Within r²SCAN, rhombohedral Zn₄Mg₃Se₇ (R3m, rhombohedral) is found to have a formation energy of -1.10 eV/atom.

Within r²SCAN+D4, monoclinic Cs₅F₄I (C2/m, monoclinic) (remark: doubtful) is found to have a hole mass (harmonic mean over directions) of 1.393 m_e.

monoclinic YLuO₄ (Cm, monoclinic) was studied in vdW-DF-cx (remark: doubtful), where its hole mass (harmonic mean over directions) equals 2.101 m_e.

Within r²SCAN, monoclinic Ga₄N₃P (Cm, monoclinic) is found to have a bulk modulus of 148 GPa.

tetragonal ZnMg₄O₅ (I4/m, tetragonal) (+1.5% biaxial strain in the (100) plane, other dimensions held) was studied in DD-PBE0, where its theoretical smallest direct gap equals 6.409 eV.

trigonal TlScGeF₆ (P312, trigonal) was studied in r²SCAN, where its formation energy equals -2.95 eV/atom.

Within MACE-MPA-0 (machine-learned potential), cubic Ag₅Ca (F4̄3m, cubic) is found to have a lowest optical phonon at the zone centre (negative if imaginary) of 37.88 cm⁻¹.

Mg3CdSSeTe2 (Cm) (at 4 GPa) was studied in r²SCAN, where its theoretical smallest direct gap equals 2.206 eV.

monoclinic Zr₃Hf₃As₃PN₂ (Cm, monoclinic) was studied in PET-OMAD-S (machine-learned potential), where its bulk modulus equals 154 GPa.

Within r²SCAN+SOC, hexagonal BiInTi₆ (P6̄m2, hexagonal) is found to have a volume of 18.2 Å³/atom.

Within r²SCAN, rhombohedral LuKTe₂ (R3̄m, rhombohedral) (remark: without LO-TO splitting) is found to have a highest zone-center phonon of 148 cm-1.

Within r²SCAN, trigonal Ag₂Cu₂MgSr (P3̄m1, trigonal) (on the lattice of SrMgCu2Zn2) is found to have a lowest optical phonon at the zone centre (negative if imaginary) of 59.69 cm⁻¹.

Within GGA-PBEsol, tetragonal InPdNi₂ (P4/mmm, tetragonal) (on the lattice of Ni2AuIn) (remark: without LO-TO splitting) is found to have a highest zone-center phonon of 225 cm-1.

Within MACE-MPA-0 (machine-learned potential), rhombohedral BiSc₂AsO₆ (R3m, rhombohedral) is found to have a formation energy of -2.51 eV/atom.

Within r²SCAN+SOC, rhombohedral WTa₄ (R3̄m, rhombohedral) is found to have a density of states within about 0.2 eV of the Fermi level of 1.018 states/eV per atom.

Within r²SCAN, monoclinic TlCaSbBr₂Cl₄ (C2, monoclinic) is found to have a theoretical band gap of 3.21 eV.

tetragonal HfInSb (P4/nmm, tetragonal) was studied in GGA-PBEsol, where its lowest optical phonon at the zone centre (negative if imaginary) equals 57.48 cm⁻¹.

Within PET-OMat-S (machine-learned potential), monoclinic Ag₃Sb₁₁ (Cm, monoclinic) is found to have a formation energy of 0.11 eV/atom.

Within PET-OMAD-S (machine-learned potential), Tl6WO12 (R-3) (remark: without LO-TO splitting) is found to have a highest zone-center phonon of 784 cm-1.

CaSi2 (P6/mmm) (on the lattice of BaSi2) was studied in SevenNet-0 (machine-learned potential) (remark: without LO-TO splitting), where its highest zone-center phonon equals 308 cm-1. When unstrained CaSi2 (layered Zintl phase, R-3m) is measured, the highest zone-centre phonon is 415 cm⁻¹ (powder, Raman spectroscopy).

Within HSE, orthorhombic LiTiB (Cmcm, orthorhombic) is found to have a lowest optical phonon at the zone centre (negative if imaginary) of 205.4 cm⁻¹.

rhombohedral TaSe₂ (R3̄m, rhombohedral) (-1.5% uniaxial strain along [11-20]) was studied in rev-vdW-DF2, where its density of states within about 0.2 eV of the Fermi level equals 0.550 states/eV per atom and its mean Fermi velocity equals 4.948 10⁵ m/s.

tetragonal AlRu₃Ti₂ (P4/mmm, tetragonal) was studied in PBEsol+SOC, where its density of states within about 0.2 eV of the Fermi level equals 0.432 states/eV per atom.

Within revTPSS, cubic AlRu₃ (Fm3̄m, cubic) is found to have a theoretical band gap of 0.00 eV.